Calculations on Ba2IrO4 [I4/mmm] (+1% (001) biaxial strain) with HISS+SOC yield a calculated VBM–CBM gap of 0.00 eV. Experimentally, Ba2IrO4 (I4/mmm) has a band gap of 0.11 eV (film, 295 K, optical absorption edge).
Calculations on C8H8BrNO2 [P2_1] (under 4 GPa) with rev-vdW-DF2 yield a calculated VBM–CBM gap of 2.19 eV.
Calculations on MnCoSb3 [Cmmm] with PBEsol+DMFT yield a calculated VBM–CBM gap of 0.00 eV.
Calculations on IrSeF [P3m1] with DD-PBE0 yield a calculated VBM–CBM gap of 1.94 eV.
Calculations on MoV3O8 [P2/m] with HSE03 yield a calculated VBM–CBM gap of 0.00 eV.
Calculations on C12H20CoN2O12 [C2/m] (under 0.5 GPa) with HSE yield a calculated VBM–CBM gap of 3.16 eV.
With HSE, we obtain for scheelite SrWO4 [I41/a] (-3% uniaxial strain along [110]) a calculated VBM–CBM gap of 6.05 eV.
With r2SCAN+rVV10, we obtain for GePb8C3 [P3m1] (+1% biaxial strain in the (0001) plane) a calculated VBM–CBM gap of 0.00 eV.
With r2SCAN+SOC, we obtain for tungsten mononitride [I4_1md] a calculated VBM–CBM gap of 0.00 eV.
With LDA, we obtain for HgHF [P4/nmm] a calculated VBM–CBM gap of 0.00 eV.
Calculations on C14H8O2 [P21/c] with r2SCAN+D3(BJ) yield a calculated VBM–CBM gap of 2.27 eV.
Calculations on Ti2W3O12 [Pbcn] (with the lattice vectors of In2W3O12) with r²SCAN (remark: doubtful: the gap is so narrow that the bands may be crossed or inverted) yield a calculated VBM–CBM gap of 0.08 eV.
Calculations on Li4HF3 [Pm-3m] with evGW0@PBEsol yield a calculated VBM–CBM gap of 11.16 eV.
Calculations on Hf2ZrSnS8 [P-1] (C2/m order) with N12 yield a calculated VBM–CBM gap of 0.76 eV.
With HSE06+D3, we obtain for Sn2PtS3Se3 [P3m1] (under 4.5 GPa) a calculated VBM–CBM gap of 0.60 eV.
With HSE, we obtain for C4H7BrINTe2 [Cc] (uniaxial strain ∥ [001]: +2%) a calculated VBM–CBM gap of 2.77 eV.
With HSE, we obtain for Ta2MnPd9 [P4/mmm] a calculated VBM–CBM gap of 0.00 eV.
Calculations on Fe2Mn [P-3m1] with PBEsol+DMFT yield a calculated VBM–CBM gap of 0.00 eV.
Calculations on In3AlP2Sb2 [P3m1] (+1% (10-10) biaxial strain) with LAK yield a calculated VBM–CBM gap of 0.00 eV.
With HLE17, we obtain for Ba2SnTiO6 [Fm-3m] (-4.5% uniaxial strain along [110]) a calculated VBM–CBM gap of 2.92 eV.
With rev-vdW-DF2, we obtain for SbP3Se6 [P2_1/m] a calculated VBM–CBM gap of 0.25 eV.
With GGA-PBEsol, we obtain for CsGeS3 [P-1] (with the lattice vectors of CsSnS3) a calculated VBM–CBM gap of 1.32 eV.
With MVS, we obtain for LiTaO2 [P6_3/mmc] a calculated VBM–CBM gap of 2.32 eV.
With OFR2, we obtain for TaWIrNi5 [Amm2] a calculated VBM–CBM gap of 0.00 eV.